Calculated properties

Task: estimate the DFT (LDA) result for SnIn$_{2}$CaO$_{6}$ (space group No. 146) ((10$\bar{1}$0)-plane biaxial strain: +1.5%, cell clamped out of plane).
Answer: energy relative to the unstrained cell 5.898 meV/atom and mean in-plane stress, positive in tension 4.741 GPa

Q: What does DFT (r2SCAN) give for magnesium monoxide (MgO) (space group No. 225) ([001], [110] shear strain component = +3%)?
A: The static dielectric constant is 9.8.
Experiment gives unstrained MgO (Fm-3m) a static permittivity of 9.83 (300 K, capacitance at 1 kHz).

Task: estimate the rigid-ion Morse (force field) result for SrCa3O4 (space group Pm-3m) (+2% biaxial strain in the (001) plane).
Answer: volume 15.0 Å³/atom

Q: What does DFT (PBEsol) give for PdMoNb (space group No. 129) (under biaxial strain of +1% in the (001) plane)?
A: The calculated band gap is 0.00 eV.

Task: estimate the rVV10 result for orthorhombic mercury monoxide (under biaxial strain of -1% in the (001) plane).
Answer: volume 16.9 Å³/atom
As measured, unstrained HgO (Pnma) has a volume of 16.07 Å³/atom (diffraction).

Task: estimate the hybrid DFT (HSE06) result for AlPtHf (space group No. 194).
Answer: volume 17.3 Å³/atom

Q: What does DFT (PBEsol) give for VCa$_{2}$O$_{3}$ (space group No. 12)?
A: The shear modulus (Hill average) is 93.13 GPa, the Young's modulus (Hill average) is 229.3 GPa, the largest spin moment on one atom is 2.072 μB, the Poisson's ratio (Hill average) is 0.231, the longitudinal speed of sound in a polycrystal is 7.960 km/s and the transverse speed of sound in a polycrystal is 4.708 km/s.

Task: estimate the hybrid DFT (HSE06) result for GaZn$_{2}$Cu (space group No. 123).
Answer: lowest optical phonon at the zone centre (negative if imaginary) 101.5 cm⁻¹

Q: What does MACE-MPA-0 (machine-learned potential) give for Zn$_{5}$CdMgS$_{7}$ (space group No. 160)?
A: The formation energy is -0.86 eV/atom.

Q: What does hybrid DFT (HSE06) give for cinnabar-type cadmium(II) telluride (space group No. 152) (uniaxial strain ε = -0.5% along [1$\bar{1}$00])?
A: The calculated band gap is 0.87 eV.
Measurements on unstrained CdTe (F-43m) find a band gap of 1.56 eV (0 K).

Task: estimate the DFT (PBEsol) result for Zr$_{3}$SiS (space group No. 63).
Answer: bulk modulus 140 GPa

Task: estimate the AM05 result for potassium hexafluoroarsenate(V) (KAsF$_{6}$) (space group No. 148) (uniaxial strain ε = -3% along [0001]).
Answer: calculated band gap 5.56 eV